Compound; Symmetry; System; experiment; Method; Result
Mg2Ni3Si; R-3m; (11-20) surface, no spin; -; r²SCAN; workfunction 3.92 eV
Bi2In3GaS9; P21/m; no spin; -; r²SCAN+rVV10; bulk modulus K 34 GPa
Ba3S5Si; Pnma, no. 62; -; volume 27.44 Å³/atom (diffraction); r²SCAN; atomic volume 27.4 Å3/atom
Cd3CrHg8Te12; P1, no. 1; (101)-oriented surface; -; r²SCAN+rVV10; γ_surf 0.34 J/m2